DFT results

NiTa3W2 (space group Cm) by PBEsol → atomic volume 16.0 Å³/atom
TiCu2Al (space group Fm-3m) by HSE06 → atomic volume 13.5 Å³/atom [measured: volume 13.66 Å³/atom (diffraction)]